When MgZnSnSe4 (I-4) is calculated with r²SCAN+rVV10, the mean energy of the filled selenium 4p states measured from the valence band edge is -2.00 eV.
We ran r²SCAN+U on K2CuPt2O6 (C2/m) and found that its T_CW is -0.84 K.
We ran r²SCAN on CsPbPO4 (Pnma) and found that its cesium electric field gradient (V_zz) is 5.67 ×10²¹ V/m², its asymmetry parameter η of the Cs EFG tensor is 0.29, its Cs NQCC (absolute value) is 0.470 MHz, its highest nuclear quadrupole resonance frequency of cesium is 0.100 MHz, its lead electric field gradient (V_zz) is -16.7 ×10²¹ V/m² and its asymmetry parameter η of the Pb EFG tensor is 0.29.
We ran r²SCAN on SrPd7Sb2P2 (C2/m) and found that its volume is 18.9 Å³ per atom.
We ran r²SCAN on Hf4InSnB2 (P-6m2) and found that its formation energy from the elements is -0.57 eV atom⁻¹.
We ran r²SCAN on Pu3SnC (Pm-3m) and found that its calculated E_g^SOC is 0.00 eV.
When Pd6Ag2BP (R-3) is calculated with r²SCAN, the formation energy from the elements is -0.26 eV atom⁻¹.
We ran r²SCAN+U+rVV10 on TiOBr (Pmmn) and found that its rate of change of the band gap with pressure is -12.4 meV/GPa, its calculated band gap volume deformation potential is 0.38 eV, its calculated slope of the minimum direct gap vs. ln(V/V_0) is 0.23 eV, its d(log moment)/d(log volume) is 0.08 and its bulk modulus is 31.0 GPa. When it is measured, the bulk modulus is 33.7 GPa (orthorhombic layered oxyhalide, ambient-pressure phase, 300 K, synchrotron x-ray powder diffraction).
When SrLa5Zn4 (P4/mmm) is calculated with r²SCAN, the calculated bandgap is 0.00 eV.
When C11H9N3O4 (P21/m) is calculated with r²SCAN+rVV10, the hole mass 14° off the c-axis is 1.8 m_e, the m* of holes at 14° from the normal to (100) is 7.9 m_e and the hole effective mass along the b axis is 16 m_e.
When SrPdAl (P4/nmm) is calculated with r²SCAN, the bandwidth of hyperbolic dispersion is 0.08 eV and the average interband ε₂ between 800 and 2500 nm is 25.
We ran HSE06 on Ba2NiWO6 (Fm-3m) and found that its calculated direct band gap is 4.64 eV and its calculated E_g^SOC is 4.46 eV. As measured, it has a band gap of 3.2 eV (powder, UV-visible diffuse reflectance).
When BaYbCo4O7 (Pna21) is calculated with r²SCAN+U, the formation energy from the elements is -1.97 eV atom⁻¹.
When ScRuRhGa (Pmmm) is calculated with r²SCAN, the single-crystal elastic constant C44 is 100 GPa, the single-crystal elastic constant C55 is 72.5 GPa and the single-crystal elastic constant C66 is 93.8 GPa.
We ran r²SCAN+rVV10 on TlCoPaSe3 (Cmcm) and found that its thallium electric field gradient (V_zz) is 3.42 ×10²¹ V/m², its asymmetry parameter η of the Tl EFG tensor is 0.29, its cobalt electric field gradient (V_zz) is 4.93 ×10²¹ V/m², its asymmetry parameter η of the Co EFG tensor is 0.36, its Co NQCC (absolute value) is 50.1 MHz and its highest nuclear quadrupole resonance frequency of cobalt is 10.6 MHz.
When CaYCuS3 (P21/m) is calculated with r²SCAN, the number of electrons in occupied 4d states per Y atom is 1.8, the number of electrons in occupied 3d states per Cu atom is 9.7, the mean energy of the filled copper 3d states measured from the valence band edge is -2.19 eV, the number of electrons in occupied 3p states per S atom is 5.0 and the mean energy of the filled sulfur 3p states measured from the valence band edge is -3.32 eV.